When KCaVO₄ [P2₁/c] is calculated with hybrid DFT (HSE06), the heat of formation is -2.65 eV atom⁻¹.

We ran DFT (r2SCAN) on NiCu₃Be₄ [Im3̄m] and found that its heat of formation is -0.18 eV atom⁻¹.

We ran rev-vdW-DF2 on elpasolite Cs₂NaSbCl₆ and found that its heat of formation is -1.74 eV atom⁻¹.

When germanium selenide [Cmc2₁] is calculated with r2SCAN+D4, the heat of formation is -0.18 eV atom⁻¹. Measurements on GeSe (Pnma) find a formation enthalpy of -50.3 kJ/mol (298.15 K).

We ran r2SCAN+D4 on LaN [R3m] and found that its heat of formation is -1.60 eV atom⁻¹. Experimentally, LaN (Fm-3m) has a formation enthalpy of -303.3 kJ/mol (298 K, Barin thermochemical tables).

We ran DFT (r2SCAN) on Rb₄RuF₆ [R3̄c] and found that its heat of formation is -2.53 eV atom⁻¹.

When GaCr₁₂N₆ [R3̄] is calculated with DFT-PBEsol, the heat of formation is -0.45 eV atom⁻¹.

We ran DFT (r2SCAN) on SnGeTe₂ [R3̄m] and found that its heat of formation is -0.12 eV atom⁻¹.

When Sr3PbO4 [I-43m] is calculated with DFT (r2SCAN), the heat of formation is -2.54 eV atom⁻¹.

When Na4Ni2Si23 [P42/mmc] is calculated with hybrid DFT (HSE06), the heat of formation is -0.01 eV atom⁻¹.

When PSe₂ [P3̄m1] is calculated with optB86b-vdW, the heat of formation is 0.01 eV atom⁻¹.

We ran r2SCAN+rVV10 on HfSnS₃ [P2₁/c] and found that its heat of formation is -1.27 eV atom⁻¹.

When Zr₂Al₅Si [P4/mmm] is calculated with DFT (r2SCAN), the heat of formation is -0.49 eV atom⁻¹.

We ran r2SCAN+U on potassium metavanadate [Pbcm] and found that its heat of formation is -2.43 eV atom⁻¹. When it is measured, the formation enthalpy is -1170 kJ/mol (orthorhombic).

When ScTiTaMoC₄ [P6̄m2] is calculated with DFT (r2SCAN), the heat of formation is -0.71 eV atom⁻¹.

We ran DFT (r2SCAN) on HgGa4P4Se [R3m] and found that its heat of formation is -0.44 eV atom⁻¹.

We ran DFT (r2SCAN) on magnesium ditelluride [Pnnm] and found that its heat of formation is -0.67 eV atom⁻¹.

We ran DFT (r2SCAN) on Cu₉Al₃Si [P4̄3m] and found that its heat of formation is -0.17 eV atom⁻¹.

When perovskite cerium(III) vanadium(III) oxide [Pnma] is calculated with r2SCAN+U, the heat of formation is -3.25 eV atom⁻¹.

We ran r2SCAN+rVV10 on Te₃Se₃ [R3̄] and found that its heat of formation is 0.01 eV atom⁻¹.

We ran DFT (r2SCAN) on BaZnGe₃ [I4mm] and found that its heat of formation is -0.35 eV atom⁻¹.

We ran r2SCAN+rVV10 on Pd₂HfS₆ [P3̄m1] and found that its heat of formation is -0.75 eV atom⁻¹.

When B2 NiGa [Pm-3m] is calculated with DFT-PBEsol, the heat of formation is -0.41 eV atom⁻¹. Measurements on NiGa (Pm-3m) find a formation enthalpy of -89.7 kJ/mol (give or take 0.02, by high-temperature direct synthesis calorimetry).

When FePdSi [P6̄2m] is calculated with DFT (r2SCAN), the heat of formation is -0.35 eV atom⁻¹.

When LaTe3 [Cmcm] is calculated with vdW-DF3-opt2, the heat of formation is -1.10 eV atom⁻¹.

When Ac₂Cu₂O₅ [Ima2] is calculated with r2SCAN+U, the heat of formation is -2.40 eV atom⁻¹.

We ran DFT (r2SCAN) on calcium orthogermanate [Cmce] and found that its heat of formation is -2.71 eV atom⁻¹.

We ran HSE06+D3 on Ga₅As₅H₅I₂BrCl₂ [Pmn2₁] and found that its heat of formation is -0.41 eV atom⁻¹.

When Ga3AlN4 [Pmn21] is calculated with DFT (r2SCAN), the heat of formation is -0.90 eV atom⁻¹.

When ThAsTe2 [Cmcm] is calculated with r2SCAN+rVV10, the heat of formation is -0.97 eV atom⁻¹.

We ran r2SCAN+U on ahrensite (iron orthosilicate) and found that its heat of formation is -2.19 eV atom⁻¹. When it is measured, the formation enthalpy is -1471 kJ/mol (γ, 298 K).

We ran HSE06+D3 on AgHg₂GaTe₄ [Pmn2₁] and found that its heat of formation is -0.24 eV atom⁻¹.